First-principles data

* BaPtZn (P63/mmc): r²SCAN ΔE_f -0.73 eV atom⁻¹
* Ru3Nb2Mg (P4/mmm, tetragonal): r²SCAN (remark: doubtful: the average over energy may be far from the value at the Fermi level itself, and can even change the other way) mean density of states in a window of roughly ±0.2 eV centred on E_F 0.386 states/eV per atom
* AlGa2P2As (I-4m2, tetragonal): WC ΔE_f -0.43 eV atom⁻¹
* RhPdBaGe2 (I-4m2, tetragonal), on the lattice of BaCoRhGe2: HSE06 mean density of states in a window of roughly ±0.2 eV centred on E_F 0.482 states/eV per atom
* CuNiZr4 (I422, tetragonal): EAM (force field) volume 17.9 A^3/atom
* Tl2PtBr5Cl (I4mm): r²SCAN lattice constant a 7.287 Å, lattice parameter c 10.18 Å, theoretical density 6.380 g/cm^3, ⟨d_NN⟩ 2.699 Å
* Na2RhO2F (P-3m1): SevenNet-0 (machine-learned potential) volume 11.7 A^3/atom
* Au2IrZn3 (P4/mmm, tetragonal): rMS-RPBEl volume 14.8 A^3/atom
* AgAuZnSiTe4 (I-4): PBEsol incompressibility 53 GPa
* Co2Al5 (C2/m): PBEsol mean density of states in a window of roughly ±0.2 eV centred on E_F 0.375 states/eV per atom
* Ga5B3N6As2 (P3m1, trigonal): MACE-MPA-0 (machine-learned potential) ΔE_f -0.15 eV atom⁻¹
* β-strontium carbodiimide, at 4 GPa: PBEsol volume 16.0 A^3/atom [experiment: SrCN2 (R-3m) at ambient pressure: volume = 17.12 Å³/atom (293 K, diffraction)]
* RhRuTiGe (F-43m, cubic): HSE06 volume 13.8 A^3/atom
* Nb4Mo3Ir (Pmmm): LDA (remark: doubtful: it includes the strain energy of another functional's geometry) ΔE_f -0.22 eV atom⁻¹
* KSrCO3F (P-6m2), -3% biaxial strain in the (0001) plane, other dimensions held: AM05 computed energy band gap 4.40 eV [experiment: unstrained KSrCO3F (P-6m2): optical gap = 6.36 eV (single crystal, UV transmission cut-off wavelength)]
* Au3CaSi (I4mm, tetragonal): r²SCAN ΔE_f -0.55 eV atom⁻¹
* Zn2CdSeTe2 (P2, monoclinic), +2.4% uniaxial strain along [010]: HSE06 computed smallest direct gap 1.110 eV, energy difference ΔE with respect to the unstrained lattice 3.040 meV per atom, σ (uniaxial, tension positive) 1.588 GPa
* InZnSc2 (P4/mmm, tetragonal): SCAN+rVV10 mean density of states in a window of roughly ±0.4 eV centred on E_F 0.622 states/eV per atom
* Al5P3BiSb (R3m, rhombohedral), +5.4% shear strain between [1-100] and [0001]: r²SCAN (remark: without LO-TO splitting) highest optical phonon frequency at Γ 442 cm-1
* Ag3Cu (I4/mmm): HSE06 volume 16.4 A^3/atom
* SnCoZn2 (P63/mmc, hexagonal): MACE-MPA-0 (machine-learned potential) volume 15.7 A^3/atom
* Ag2CsCl2I (P21/m, monoclinic): HSE06 conduction-band effective mass 0.45 m_0
* InSr3O (Pm-3m, cubic), +1% biaxial strain in the (001) plane: HSE06 volume 28.4 A^3/atom
* GaInCu2Se4 (I-42m, tetragonal): r²SCAN volume 23.1 A^3/atom